- cubic TiH2, (111) face, 12.8 Å thick: DFT (PBEsol) (remark: doubtful: it includes the strain energy of another functional's geometry) surface energy 1.6 J/m^2
- hafnium titanium tantalum silicide HfTi2TaSi8 in Pm: optB86b-vdW D(E) averaged from about 0.4 eV below to about 0.4 eV above E_F 0.371 states/eV per atom
- yttrium aluminum oxide YAlO3 in R-3c, (11-20) face, 5.3 Å thick: DFT (PBEsol) ionization potential 6.4 eV
- titanium oxide TiO2 in P3121: SevenNet-l3i5 (machine-learned potential) cell volume per atom 20 Å^3/atom; vs observed: TiO2 (P42/mnm): volume = 10.38 Å³/atom (diffraction)
- titanium molybdenum carbide TiMoC in I-4m2, (100) face, 8.5 Å thick: DFT (PBE) surface energy 2.1 J/m^2
- titanium niobium silicide TiNbSi4 in Amm2, neutral Ti vacancy (V_{Ti}), 30-atom supercell, referenced to the pure elements: DFT (PBEsol) E_form 2.1 eV
- Sn2SSe in Pmn21, (100) surface, 8.2 Å film: DFT (PBEsol) ionization potential 5.1 eV
- SnHf3S4Se2Te2, two-dimensional structure: PET-OMAD-S (machine-learned potential) formation enthalpy -1.0 eV/atom
- ordered Sc0.5In0.5N in C2/m, (010) face, 8.1 Å thick: vdW-DF-cx E_vac − E_F 4.0 eV
- ordered W0.5Mo0.5Si2 in C2/m, (100) face, 11.7 Å thick: DFT (PBEsol) surface energy 2.7 J/m^2
- GeSiN2O in P21: RPBE calculated minimum direct energy gap 3.735 eV
- thorium silicide Th3Si2 in P4/mbm, (101) face, 5.4 Å thick: r²SCAN+SOC (remark: doubtful: it includes the strain energy of another functional's geometry) surface energy 1.6 J/m^2